Calculated properties

PET-MAD-S 1.6 (machine-learned potential) gives IrSn₂ [Fm3̄m, no. 225] an average volume per atom of 21.6 A^3/atom. When it is measured, the volume is 21.22 Å³/atom (diffraction). r²SCAN predicts that Hf₁₁Ru [Immm, no. 71] ((010) plane strained biaxially by -1.2%) has an average volume per atom of 21.1 A^3/atom. GGA-PBEsol predicts that corundum-type V₂O₃ [R3̄c, no. 167] (+1% uniaxial strain parallel to [112̄0]) (remark: doubtful) has an average volume per atom of 9.4 A^3/atom. When unstrained V2O3 (R-3c) is measured, the volume is 9.88 Å³/atom (diffraction). DFT-LDA predicts that P [P4₂/mnm, no. 136] has an average volume per atom of 15.9 A^3/atom. As measured, P (Cmce) has a volume of 19.03 Å³/atom (293 K, diffraction).